Compound; Symmetry; Case; Theory; Remark; Result; expt.
orthorhombic iron oxychloride; No. 59; at the r2SCAN+U+rVV10 geometry; r2SCAN0; -; calculated direct band gap 4.33 eV; -
Na3Li(SO4)2·6H2O; R3c; -; r2SCAN0; -; E_f -1.49 eV/atom; -
triclinic FeGe(OH)6; No. 1; -; HSE06; -; net magnetic moment μ 0.14 μB/atom; -
hexagonal Y5Si3; No. 193; -; r2SCAN+D4; -; V/N 24.6 A^3/atom; -
Ni3Sn4; C2/m; -; r2SCAN+D3; -; "C33 195 GPa; C44 72.1 GPa; C66 53.3 GPa"; -
hcp erbium; -; -; B3LYP; perhaps far from converged in the k-mesh; "C33 72.2 GPa; C44 26.1 GPa; C66 29.0 GPa"; C33 = 84.32 GPa (hcp, 300 K, adiabatic), C44 = 28.1 GPa (hcp, single crystal, 298 K, adiabatic)
trippkeite (copper(II) metaarsenite); -; -; BLYP; "it relaxed far from the starting structure; the highest of several in any direction"; long-wavelength LO phonon frequency ω_LO 708 cm-1; -
CaFe4Sb12 skutterudite; -; -; r2SCANh; -; V/N 23.1 A^3/atom; -
γ-CuI; F-43m; -; HSE06+D3; -; high-frequency dielectric constant 5.14; electronic permittivity = 5.5 (optical dielectric constant)
Rb4Ge(P2Se6)2; Pca21; -; B3LYP; it relaxed far from the starting structure; calculated direct band gap 2.75 eV; -
tetragonal K3NaSn3Se8; No. 125; using the r2SCAN-rVV10 relaxed structure; r2SCAN0; -; calculated band gap 3.29 eV; K3NaSn3Se8 (tetragonal): band gap = 2.2 eV
C40 vanadium disilicide; -; -; MS2; -; V/N 12.5 A^3/atom; volume = 12.82 Å³/atom (diffraction)
FeB-type TiSi; Pnma; -; r2SCANh; -; "unit cell dimension a 6.479 Å; lattice constant b 3.626 Å; cell length c 4.971 Å"; a = 6.55, b = 3.64, c = 4.99 Å (published cell of synthetic TiSi, on the paper's own axes)
NaCl-type neodymium nitride; -; -; r2SCAN+D3; 4f levels left out; calculated band gap 0.10 eV; -
cubic Bi12GeO20; No. 197; -; rVV10; -; E_f -1.42 eV/atom; -
beta-strontium cyanamide; No. 166; -; revTPSS; -; E_f -0.85 eV/atom; SrCN2 (phase not stated): formation enthalpy = -72.5 kcal/mol (298 K)
rocksalt rubidium iodide; -; -; GGA-PBE; -; TO phonon wavenumber at the Brillouin zone centre 64.8 cm-1; zone-centre TO phonon = 74.3 cm⁻¹ (rock-salt)
AlB2-type LuB2; P6/mmm; -; BEEF-vdW; -; E_f -0.67 eV/atom; -
Ta2AlC MAX phase; -; -; rVV10; -; E_f -0.46 eV/atom; -
cubic perovskite cesium lead chloride; -; -; LAK; -; calculated direct band gap 2.83 eV; -
rock-salt CsH; Fm-3m; -; GGA-PBE; -; E_f -0.16 eV/atom; formation enthalpy = -11.92 kcal/mol, or -0.2585 eV/atom (NaCl type)
hexagonal germanium dioxide; -; -; HSE06; -; calculated direct band gap 5.60 eV; band gap = 6.6 eV (hexagonal, quartz type)
tetragonal YAu2; No. 139; -; HSE06+D3; -; V/N 19.7 A^3/atom; -
trigonal cesium bismuth bromide; -; using the r2SCAN-rVV10 relaxed structure; mBJ; -; calculated direct band gap 3.13 eV; optical gap = 2.6 eV (trigonal layered perovskite derivative, powder, UV-vis diffuse reflectance)